DFT results

orthorhombic MgSiN2(100) slab, slab thickness = 13.2 Å
functional: PBE
computed band gap: 2.31 eV
expt.: bulk MgSiN2 (Pna21): band gap = 5.6 eV (X-ray emission and absorption)

Ta2GaC MAX phase(11-20) slab in P63/mmc, No. 194, slab thickness = 4.6 Å
functional: PBEsol
work function: 3.90 eV

cubic Fe3GeC in Pm-3m, No. 221
functional: RPBE
density of states within about 0.4 eV of the Fermi level: 0.898 states/eV per atom

rhombohedral B2NP(11-20) slab in R3m, No. 160, slab thickness = 7.2 Å
functional: HSE06
electron affinity: 4.41 eV

Zn2CdS3 in Cmc21
functional: SevenNet-l3i5 (machine-learned potential)
volume: 22.1 Å³ per atom

tetragonal SrTiO3
functional: rigid-ion Morse (force field)
remark: doubtful
volume: 12.1 Å³ per atom
expt.: volume = 11.84 Å³/atom (diffraction)

α-cristobalite SiO2
functional: non-SCC DFTB (tight binding)
volume: 13.5 Å³ per atom
expt.: volume = 14.27 Å³/atom (diffraction)

monoclinic Al7InP6As2 in C2, No. 5
functional: PBE
static permittivity: 11.1